Simulation summary

At the r²SCAN level, auricupride (AuCu$_3$) shows a lattice constant a of 3.732 Å. When it is measured, a = 3.753 Å (auricupride, synthetic). At the vdW-DF2 level, zircon-type ytterbium phosphate shows a lattice constant a of 7.007 Å and a lattice constant c of 6.167 Å. In experiments on YbPO4 (I41/amd), a = 6.816, c = 5.966 Å (tetragonal). At the rev-vdW-DF2 level, ZnS2 in Pa-3 shows a lattice constant a of 5.956 Å. Experimentally, ZnS2 (Pa-3) has a = 5.954 Å. According to HSE, monoclinic potassium copper sulfide KCu$_3$S$_2$ in C2/m, No. 12 has a lattice constant a of 14.781 Å, a lattice constant b of 3.937 Å, a lattice constant c of 8.270 Å and a cell angle β of 113.64 degrees. In the lab, it shows a = 14.773, b = 3.946, c = 8.182 Å (single crystal, X-ray diffraction, on the paper's own axes). According to GGA-PBEsol, monoclinic gallium tribromide (GaBr$_3$) in P2$_1$/c, No. 14 has a lattice constant a of 8.983 Å, a lattice constant b of 5.785 Å, a lattice constant c of 11.041 Å and a cell angle β of 107.65 degrees. According to revPBE+D3, CdI2-type iron(II) iodide (remark: D3 may have made this false) has a lattice constant a of 3.954 Å and a lattice constant c of 6.511 Å. Experiment gives it a = 4.04, c = 6.74 Å (CdI2 type). At the r2SCAN+D4 level, tetragonal neodymium aluminum germanide NdAlGe in I4$_1$md, No. 109 shows a lattice constant a of 4.252 Å and a lattice constant c of 14.635 Å. In the lab, it shows a = 4.231, c = 14.636 Å (tetragonal LaPtSi type, 173 K, single crystal x-ray diffraction). According to PBE+D3, PbBrF in P4/nmm has a lattice constant a of 4.189 Å and a lattice constant c of 7.615 Å. In the lab, it shows a = 4.18, c = 7.59 Å (PbFCl type). At the r2SCANh level, monoclinic FeTe$_2$O$_5$Br in P2$_1$/c, No. 14 shows a lattice constant a of 13.520 Å, a lattice constant b of 6.610 Å, a lattice constant c of 14.408 Å and a cell angle β of 108.10 degrees. According to HSE06+D3, tetragonal CuBaSeF in P4/nmm, No. 129 has a lattice constant a of 4.170 Å and a lattice constant c of 8.987 Å. When it is measured, a = 4.239, c = 9.122 Å. According to GGA-PBE, Tl2TeI6 in P21/c has a lattice constant a of 7.993 Å, a lattice constant b of 8.816 Å, a lattice constant c of 13.793 Å and a cell angle β of 124.50 degrees. Experimentally, it has a = 7.765, b = 8.174, c = 13.756 Å (X-ray powder diffraction, on the paper's own axes). At the HSE level, matlockite-type lanthanum oxychloride shows a lattice constant a of 4.113 Å and a lattice constant c of 6.946 Å. As measured, it has a = 4.121, c = 6.88 Å (301 K, X-ray powder diffraction).